Crystal  Space group  Case  Functional  Remark  Result  expt.
HfSiO4 (hafnium silicate)  P-6m2  -4.5% biaxial strain in the (0001) plane  HSE06@PBE  -  calculated band gap 5.99 eV  unstrained HfSiO4 (amorphous): band gap 6.0 eV
Ge1 Hf1 O8 Ti1 Zr1  I-4  -  DFT (PBEsol)  -  reciprocal of the direction-averaged inverse hole effective mass 2.069 m₀; Voigt–Reuss–Hill shear modulus 49.66 GPa; E_Hill 138.6 GPa; C11 396.7 GPa; C12 183.7 GPa  -
beta-gallium(II) sulfide  -  +4.5% biaxial strain in the (0001) plane  PBE+D3(BJ)  -  strain along the (0001) plane normal -2.515 %  -
GaAlO3  R-3c  -  HSE06@PBE  -  calculated band gap 4.76 eV  GaAlO3 (alloy, R-3c): band gap 6.45 eV (film, XPS energy-loss onset)
FeCuSi4  R-3m  -  DFT (r2SCAN)  -  V/N 13.3 A^3/atom  -
GaAlN2  P3m1  -1% biaxial strain in the (0001) plane  HSE06@PBE  -  calculated band gap 3.94 eV  -
Mg3Sb2 (magnesium antimonide)  P-3m1  +1.6% uniaxial strain along [0001]  DFT (PBEsol)  without LO-TO splitting  maximum zone-center phonon frequency (no LO-TO splitting) 243 1/cm  -
Ga2 Mn1 Ti1  Cmmm  -  SevenNet-l3i5 (machine-learned potential)  -  frequency of the lowest Γ-point optical mode (negative values denote imaginary frequencies) 94.05 1/cm  -
C1 N1 Nb1 W1  Fdd2  -  DFT (PBE)  doubtful: it includes the strain energy of another functional's geometry  energy relative to the ordered Cm structure 0.035 meV atom⁻¹  -
alpha-Sr2VO4  I4/mmm  -  DFT (PBEsol)  -  N(E) within ~0.2 eV of E_F 0.322 states/eV per atom; spin polarisation in the vicinity of the Fermi level 81.90 %; maximum site-projected spin moment 0.740 μB  -
Br1 K2 Na2 P1  P4mm  -  DFT (PBE)  -  frequency of the lowest Γ-point optical mode (negative values denote imaginary frequencies) 45.52 1/cm  -
SnSiO4  C2/m  -  MACE-MPA-0 (machine-learned potential)  -  frequency of the lowest Γ-point optical mode (negative values denote imaginary frequencies) -92.06 1/cm  -
Ga3 In2 N9 Sc3 Y1  P31m  -  DFT-LDA  -  calculated band gap 1.76 eV  -
InGaN2  Ima2  -  PET-MAD-S 1.6 (machine-learned potential)  -  V/N 13.4 A^3/atom  -
O6 Pb2 Ru1 Zr1  Fm-3m  -  DFT (PBEsol)  -  E_form -1.77 eV/atom  -
Al1 In1 La1 O6 Sc1  I-4  -  DFT (PBEsol)  -  E_form -2.90 eV/atom  -